First-principles data

| crystal | symmetry | case | theory | remark | estimated energy of the first Ce³⁺ 4f–5d absorption band [eV] |
|---|---|---|---|---|---|
| LuYO₃ | P3m1 | - | r2SCAN+U ΔSCF, scaled to measurement | - | 2.90 |
| Na₃GdI₆ | C2 | - | r2SCAN+U ΔSCF, scaled to measurement | - | 3.20 |
| SrLaScO₄ | Cmc2₁ | - | r2SCAN+U ΔSCF, scaled to measurement | - | 3.49 |
| Sr3Ga2O6 | R-3 | site: Sr2 | r2SCAN+U ΔSCF, scaled to measurement | in a strongly distorted host | 3.14 |
| LiYI₄ | P2/c | - | r2SCAN+U ΔSCF, scaled to measurement | - | 3.15 |
| NaYO2 | R-3m | - | r2SCAN+U ΔSCF, scaled to measurement | - | 2.68 |
| Y₆Al₂SiS₁₄ | P3 | - | r2SCAN+U ΔSCF, scaled to measurement | - | 2.75 |
| Ba₃Sc₂F₁₂ | P4/mbm | - | r2SCAN+U ΔSCF, scaled to measurement | - | 4.21 |
| SrMg₂Ga₂N₄ | Cm | - | r2SCAN+U ΔSCF, scaled to measurement | - | 2.43 |
| Sr₃SbBO₃ | P6₃/mmc | - | r2SCAN+U ΔSCF, scaled to measurement | - | 2.62 |
| Ca₃Al₂O₆ | R-3m | - | PBEsol ΔSCF, scaled to measurement | - | 2.94 |
| BaLaAlO₄ | P2₁2₁2₁ | - | PBEsol ΔSCF, scaled to measurement | - | 3.21 |
| BaGa₂I₆ | P4₂/m | - | r2SCAN+U ΔSCF, scaled to measurement | - | 3.14 |
| BaLa₃Sc₄O₁₁(OH) | Pm | - | r2SCAN+U ΔSCF, scaled to measurement | - | 3.72 |
| NaBa₃TaO₆ | R-3c | - | r2SCAN+U ΔSCF, scaled to measurement | - | 3.08 |
| La2SnO5 | Pnma | - | r2SCAN+U ΔSCF, scaled to measurement | in a strongly distorted host | 2.35 |
| NaLuS₂ | R-3m | - | r2SCAN+U ΔSCF, scaled to measurement | - | 2.40 |
| GdHO | F-43m | - | r2SCAN+U ΔSCF, scaled to measurement | - | 2.49 |
| Sr₂Al₂SiO₇ | P2₁ | - | r2SCAN+U ΔSCF, scaled to measurement | - | 3.68 |
| alpha-Sr3(PO4)2 | R-3m | - | PBEsol ΔSCF, scaled to measurement | - | 4.39 |
| LiLuCl₄ | P2/c | - | r2SCAN+U ΔSCF, scaled to measurement | - | 3.66 |
| Sr3AlO4F | I4/mcm | - | r2SCAN+U ΔSCF, scaled to measurement | - | 3.33 |
| CsGdSiS4 | P212121 | - | PBEsol ΔSCF, scaled to measurement | - | 2.99 |
| scheelite-type CaZnF₄ | - | - | r2SCAN+U ΔSCF, scaled to measurement | - | 4.17 |